NaAgO (space group I4/mmm, No. 139) was studied in r2SCAN meta-GGA, where its volume equals 17.0 Å^3/atom. Experimentally, it has a volume of 17.43 Å³/atom (diffraction).
MnNi5CuAl (space group Immm, No. 71) was studied in r2SCAN meta-GGA, where its volume equals 11.2 Å^3/atom.
Within DFT (PBE), Y2ScP3 (space group P-3m1) is found to have a volume of 21.4 Å^3/atom.
Within r2SCAN+U, KCrCl2 (space group I4/mcm, No. 140) is found to have a volume of 24.2 Å^3/atom.
CsAgNiF6 (space group F222, No. 22) was studied in r2SCAN+U, where its volume equals 16.8 Å^3/atom.
Na2HfSe3 (space group C2/m, No. 12) was studied in HSE06+D3, where its volume equals 22.2 Å^3/atom.
Ag3BiS3 (space group P-1) was studied in r2SCAN+rVV10, where its volume equals 21.6 Å^3/atom.
Tl4MoO5 (space group P63, No. 173) was studied in r2SCAN meta-GGA, where its volume equals 26.1 Å^3/atom.
ZnMn(CO3)2 (space group R-3, No. 148) was studied in r2SCAN+U, where its volume equals 9.8 Å^3/atom.
Mg5Pt2Sn (space group R-3m) was studied in r2SCAN meta-GGA, where its volume equals 18.3 Å^3/atom.
CsRbPd2F6 (space group Fm-3m, No. 225) was studied in r2SCAN meta-GGA, where its volume equals 16.3 Å^3/atom.
Within r2SCAN meta-GGA, BeB2 (space group P63mc) is found to have a volume of 7.6 Å^3/atom.
Within r2SCAN meta-GGA, sodium antimony disulfide (space group C2, No. 5) is found to have a volume of 24.1 Å^3/atom. In the lab, NaSbS2 (P-1) shows a volume of 23.95 Å³/atom (diffraction).
Within r2SCAN meta-GGA, GdRu4Si4 (space group P4/nmm, No. 129) is found to have a volume of 14.7 Å^3/atom.
Within HSEsol, CsAgWSe4 (space group I-4) is found to have a volume of 30.4 Å^3/atom.
Within r2SCAN+U, delafossite AgCrO2 (space group R-3m) is found to have a volume of 12.0 Å^3/atom. In experiments on it, the volume is 11.90 Å³/atom (diffraction).
Within r2SCAN meta-GGA, HgCdO2 (space group C2/m) is found to have a volume of 16.2 Å^3/atom. Measurements on it find a volume of 15.04 Å³/atom (diffraction).
LiCuMn2O6 (space group R3, No. 146) was studied in r2SCAN meta-GGA, where its volume equals 9.1 Å^3/atom.
Yb2PtGe6 (space group Amm2) was studied in r2SCAN meta-GGA, where its volume equals 20.2 Å^3/atom.
Gd2OS2 (space group P21/c, No. 14) was studied in DFT (PBE), where its volume equals 20.2 Å^3/atom. In experiments on it, the volume is 19.89 Å³/atom (293 K, diffraction).
TaNbS (space group P4/nmm) was studied in r2SCAN+rVV10, where its volume equals 17.2 Å^3/atom.
Within r2SCAN+rVV10, cesium tin iodide (space group C2/m, No. 12) is found to have a volume of 44.8 Å^3/atom. As measured, CsSnI3 (Pnma) has a volume of 43.59 Å³/atom (300 K, diffraction).
calcium sulfate (space group I41/a, No. 88) was studied in r2SCAN meta-GGA, where its volume equals 11.4 Å^3/atom. Experimentally, CaSO4 (Cmcm) has a volume of 12.71 Å³/atom (diffraction).
Within r2SCAN meta-GGA, PmIr2P2 (space group P3121, No. 152) is found to have a volume of 18.2 Å^3/atom.